Simulation summary

crystal, symmetry, case, measured, theory, remark, result
SnMoSeTe3, #187, -, -, LDA, -, density of states within about 0.4 eV of the Fermi level 0.356 states/eV per atom
Ru2FeAl, #225, -, -, HSE, not the ground state; doubtful: it includes the strain energy of another functional's geometry, energy of formation -0.5 eV/atom
ThCu2P2, #164, -, -, GGA-PBEsol, -, calculated band gap 0.0 eV
B4NP2As, Pmm2, -, -, r²SCAN, -, hole mass (harmonic mean over directions) 0.287 m_e
CH6BF4N3, #160, at 4 GPa, CH6BF4N3 (R3m) at ambient pressure: optical gap 6.42 eV (UV transmission cut-off edge), LDA, -, calculated smallest direct gap 5.704 eV
corundum-type Mg4Ta2O9, -, biaxially strained by -2% in the (11-20) plane, -, HSEsol, -, calculated band gap 5.7 eV
MnPdP, #189, 120° magnetic order, -, GGA-PBEsol, -, net moment 0.0 μB/atom
Pt3Ni4Ge4, #156, uniaxial [0001] strain of +2.4%, -, MACE-MPA-0 (machine-learned potential), -, volume 15 Å³/atom